Calculated properties

| compound | space group | system | functional | remark | result | experiment |
|---|---|---|---|---|---|---|
| AlB2-type zirconium boride | - | -3.6% biaxial strain in the (0001) plane, other dimensions held | DFT (PBEsol) | - | electronic density of states near the Fermi level (within about 0.2 eV) 0.093 states/eV per atom | - |
| rhombohedral KSbO2 | #166 | - | DFT (PBE) | without LO-TO splitting | highest optical phonon frequency at Γ 379 cm^-1 | - |
| monoclinic Ti2HfO5 | #8 | -1.2% biaxial strain in the (001) plane | DFT (PBEsol) | - | longest center-to-vertex distance in the O coordination polyhedron 2.231 Å; out-of-plane strain ε⊥ for the (001) orientation 0.904 % | - |
| hexagonal BeAg2SiC2 | #187 | - | DFT (LDA) | - | calculated energy band gap 0.00 eV | - |
| LaGdB12 | Fm-3m | - | DFT (PBEsol) | - | volume per atom 9.9 Å3/atom | - |
| vacancy-ordered double perovskite cesium hexachloroplatinate(IV) | #225 | - | DFT (PBEsol) | - | unit cell dimension a 10.20 Å; mass per unit volume 4.221 g cm⁻³; ⟨dNN⟩ 2.609 Å; minimum distance from Pt to its nearest neighbors 2.323 Å; longest center-to-vertex distance in the Pt coordination polyhedron 2.323 Å | a = 10.215 Å (299 K, X-ray powder diffraction), density = 4.197 g/cm³ |
| trigonal In3P2As | #156 | - | DFT (PBE) | - | calculated energy band gap 0.38 eV | - |
| rutile magnesium difluoride | #136 | -4.5% uniaxial strain along [100], other dimensions held | DFT (PBEsol) | - | ⟨dNN⟩ 1.942 Å; minimum distance from Mg to its nearest neighbors 1.942 Å; longest center-to-vertex distance in the Mg coordination polyhedron 1.980 Å | - |
| tetragonal disodium peroxide | #131 | - | DFT (PBEsol) | - | ΔHf -0.71 eV atom⁻¹ | Na2O2 (P-62m): formation enthalpy = -510.9 kJ/mol (298 K) |
| hexagonal Co4GeSn | #187 | - | DFT (r2SCAN) | - | electronic density of states near the Fermi level (within about 0.2 eV) 1.518 states/eV per atom; spin polarization near the Fermi level -75.40 %; largest atomic spin magnetic moment 1.699 μ_B | - |
| RbK2Fe2F7 | I4/mmm | - | PBE+U | - | unit cell dimension a 4.269 Å; lattice parameter c 21.32 Å | - |
| monoclinic CdZn4O5 | #8 | +0.8% biaxial strain in the (001) plane | DFT (PBEsol) | - | unit cell dimension a 11.01 Å; b lattice parameter 3.303 Å; lattice parameter c 8.072 Å; mass per unit volume 5.956 g cm⁻³; ⟨dNN⟩ 1.994 Å; minimum distance from Zn to its nearest neighbors 1.961 Å | - |